DFT results

compound  space group  functional  remark  volume [Å³ per atom]  expt.
MgS  P4/nmm, tetragonal  vdW-DF-C09  doubtful: it relaxed to a cell whose proportions differ from the given one's by over 8%  19.3  MgS (Fm-3m): volume 17.61 Å³/atom (diffraction)
CdLaPd2  R-3m, rhombohedral  SCAN+rVV10  -  21.7  -
Ca2CdO6W  R3, rhombohedral  LDA  -  12.5  -
Ru3V2Zn  P4/mmm, tetragonal  HSE06  -  13.3  -